MgZn3Sn2Si2N8 (C2)
functional: PET-OMAD-S+D3(BJ) (machine-learned potential)
average volume per atom: 12 Å³/atom

Nb<sub>3</sub>Te<sub>4</sub> (P6<sub>3</sub>/m)
functional: PBE
ΔH<sub>f</sub>: -0.5 eV/atom

Li2Se (Fm-3m)
functional: LDA
ρ: 3.068 g/cm3
average nearest-neighbor distance: 2.537 Å
cell parameter a: 5.858 Å
mean bond length between the Li site and its 4 nearest neighbours: 2.537 Å
observed: density = 2.91 g/cm³, a = 6.002 Å (antifluorite)

AuCuIn<sub>4</sub> (I422)
functional: PBE
remark: without LO-TO splitting
top zone-centre optical mode: 180 cm⁻¹

ordered Mg<sub>0.5</sub>Zn<sub>0.5</sub>O (I-42d), (100) plane strained biaxially by -1%
functional: PBE+D3
energy relative to the unstrained structure: 0.647 meV per atom
average in-plane stress (σ<sub>xx</sub> + σ<sub>yy</sub>)/2 (tensile > 0): -0.975 GPa

KLuS<sub>2</sub> (R-3m)
functional: WC
ΔH<sub>f</sub>: -1.9 eV/atom

Hg<sub>4</sub>Pt (Im-3m)
functional: LDA
D(E) averaged from about 0.2 eV below to about 0.2 eV above E<sub>F</sub>: 0.202 states/eV per atom

SnBr2 (Pnma)
functional: GLLB-SC
remark: doubtful
directionally averaged hole effective mass (harmonic mean): 1.843 mₑ

FeNO<sub>2</sub>Sr (P4/mmm), (001) plane strained biaxially by +2%
functional: SevenNet-0 (machine-learned potential)
energy relative to the unstrained structure: 6.129 meV per atom
average in-plane stress (σ<sub>xx</sub> + σ<sub>yy</sub>)/2 (tensile > 0): 4.219 GPa

L12 Ni3Pd (Pm-3m)
functional: PBEsol
C44: 126.1 GPa
highest spin magnetic moment among all atomic sites: 0.704 Bohr magnetons
Poisson's ratio (Voigt–Reuss–Hill average): 0.312
longitudinal wave velocity of the polycrystalline aggregate: 5.768 km/s
speed of sound (shear waves, polycrystal): 3.018 km/s
θ<sub>D</sub> from the mean sound velocity: 444.9 K

ordered Ba<sub>0.4</sub>Sr<sub>0.6</sub>CrO<sub>3</sub> (P4mm)
functional: PBE+U
highest spin magnetic moment among all atomic sites: 2.360 Bohr magnetons

4H-Ge, (0001) plane strained biaxially by -3%
functional: PBE
average volume per atom: 23 Å³/atom
observed: unstrained Ge (Fd-3m): volume = 22.64 Å³/atom (298 K, diffraction)

CaLa (P4/mmm)
functional: SevenNet-0 (machine-learned potential)
remark: without LO-TO splitting
top zone-centre optical mode: 104 cm⁻¹

Co<sub>3</sub>Cu<sub>3</sub>Fe<sub>2</sub> (P4mm), (001) plane strained biaxially by +2.4%
functional: LDA
D(E) averaged from about 0.2 eV below to about 0.2 eV above E<sub>F</sub>: 0.809 states/eV per atom
DOS spin polarization near E<sub>F</sub>: -56.51 %
highest spin magnetic moment among all atomic sites: 2.746 Bohr magnetons

Ba<sub>2</sub>O<sub>6</sub>SnZr (P4/mmm)
functional: rigid-ion Morse (force field)
Hill-averaged shear modulus G<sub>H</sub>: 99.09 GPa
Young's modulus E in the Hill approximation: 248.2 GPa
C11: 324.9 GPa
C12: 88.78 GPa
C13: 90.35 GPa
C33: 315.0 GPa

BaO<sub>6</sub>PbSn<sub>2</sub> (Amm2)
functional: PBEsol
longest O bond length in the first coordination shell: 2.080 Å